First-principles data

When CaPt₆C₃ (P6̄m2) is calculated with r2SCAN, the density is 13.34 g/cc, the cohesive energy of the solid is 5.66 eV per atom and the total density of states (TDOS) at EF is 0.40 per eV per atom.
When MgSiO₃ perovskite is calculated with HSE06, the theoretical VBM–CBM gap is 8.05 eV. Experimentally, MgSiO3 (enstatite, Pbca) has a band gap of 8.8 eV (300 K, normal-incidence specular reflectance).
When LiCaF3 (C2221) is calculated with r²SCAN0, the ΔEf is -3.82 eV per atom.
We ran r²SCAN+rVV10 on RbTaOF₄ (C2/m) and found that its magnetization M is 0.00 Bohr magnetons per atom.
When YCu3Al4O12 (Im-3) is calculated with r2SCAN, the volume per atom is 9.0 Å³ per atom.
We ran r²SCAN+rVV10 on Li11Bi2I5 (R3m) and found that its volume per atom is 27.6 Å³ per atom.
We ran r²SCAN+rVV10 on CsAuP₂ (C2/m) and found that its volume per atom is 28.6 Å³ per atom.
When hexagonal RbMnCl₃ (P6₃/mmc) is calculated with r²SCAN+rVV10, the volume per atom is 25.3 Å³ per atom.
We ran r²SCAN+U+rVV10 on CrV₂I₆ (C2/m) and found that its density is 5.13 g/cc and its formation energy ΔEcp relative to the most competing phases is 11 meV atom⁻¹.
When NdCrOS (P4/nmm) (double counting: following, kelvin: 600) is calculated with PBEsol+DMFT at 600 K (remark: 4f levels left out), the magnetic-ion contribution to the states at the poorer edge of the DMFT gap (0 if there is no gap or a wide band sets it) is 44 %.
When Ba₃CuBeO₅ (P2₁/m) is calculated with r2SCAN, the density is 5.21 g/cc, the formation energy ΔEcp relative to the most competing phases is 62 meV atom⁻¹ and the cohesive energy of the solid is 5.21 eV per atom.
When La₂PtI₂ (P3̄m1) is calculated with vdW-DF-cx, the ΔEf is -1.32 eV per atom.
When LuCoGe (Pnma) is calculated with r2SCAN, the magnetization M is 0.00 Bohr magnetons per atom.
We ran r²SCAN+rVV10 on NaCaSb (P6₃/mmc) and found that its rigidity modulus is 18 GPa and its elastic modulus (E) is 47 GPa.
When TlTiF₄ (C2/c) is calculated with r²SCAN+rVV10, the density is 6.09 g/cc, the formation energy ΔEcp relative to the most competing phases is -6 meV atom⁻¹ and the cohesive energy of the solid is 4.95 eV per atom.
When Na₅SbO₅ (C2/m) is calculated with r2SCAN, the density is 3.69 g/cc, the formation energy ΔEcp relative to the most competing phases is 11 meV atom⁻¹ and the cohesive energy of the solid is 3.71 eV per atom.
We ran r²SCAN+U on CaCoF5 (C2/c) and found that its density is 3.24 g/cc and its formation energy ΔEcp relative to the most competing phases is -12 meV atom⁻¹.
We ran r²SCAN+rVV10 on Rb₂MgSiS₄ (I4̄2m) and found that its volume per atom is 24.9 Å³ per atom.
We ran r²SCAN+U on Li₃FeNbO₅ (P1̄) (remark: the magnetic order is undecided) and found that its magnetization M is 0.00 Bohr magnetons per atom.
When ThRu₂P₂ (Pnma) is calculated with r2SCAN, the theoretical VBM–CBM gap is 0.28 eV.
When CaAgBr3 (R-3) is calculated with optB86b-vdW, the volume per atom is 29.1 Å³ per atom.
We ran r²SCAN+rVV10 on Na₃AsSe₃ (P2₁3) and found that its volume per atom is 24.4 Å³ per atom.
When Ti₃Co₅Al₃ (P3m1) is calculated with PBE, the density is 5.98 g/cc and the cohesive energy of the solid is 5.24 eV per atom.
When C5H2NBrCl4 (P1) is calculated with r²SCAN+rVV10, the density is 2.13 g/cc, the formation energy ΔEcp relative to the most competing phases is 229 meV atom⁻¹ and the cohesive energy of the solid is 4.26 eV per atom.
When ZrVW (Imma) is calculated with PBE, the rigidity modulus is 51 GPa and the elastic modulus (E) is 139 GPa.
We ran PBE on CuMnCl₄ (I4̄) and found that its density is 2.35 g/cc, its formation energy ΔEcp relative to the most competing phases is 6 meV atom⁻¹ and its cohesive energy of the solid is 3.02 eV per atom.
When PtZnGe (P4/nmm) is calculated with the learned potential PET-MAD, at its own relaxed structure and not DFT's, the equilibrium volume predicted by a machine-learned interatomic potential is 16.51 Å³ per atom, the ML-potential energy of formation for structures optimised with the same potential is -0.295 eV per atom and the formation energy with respect to competing phases, with relaxations and energies from the same ML interatomic potential is 140 meV atom⁻¹.
We ran r2SCAN on α-B₆O and found that its volume per atom is 7.3 Å³ per atom. As measured, it has a volume of 7.37 Å³/atom (diffraction).
We ran r2SCAN on EuScAl₂O₆ (Pmc2₁) and found that its density is 5.82 g/cc, its formation energy ΔEcp relative to the most competing phases is 57 meV atom⁻¹ and its cohesive energy of the solid is 6.43 eV per atom.
We ran HSE06 on Bi3S4Br (C2/m) and found that its theoretical VBM–CBM gap is 1.20 eV.
When Cs2AgRhCl6 (Fm-3m) is calculated with r²SCAN+rVV10, the CBM effective mass is 0.47 m0.
We ran r2SCAN on CsPrZnTe₃ (Cmcm) (remark: 4f moments left out) and found that its magnetization M is 0.00 Bohr magnetons per atom.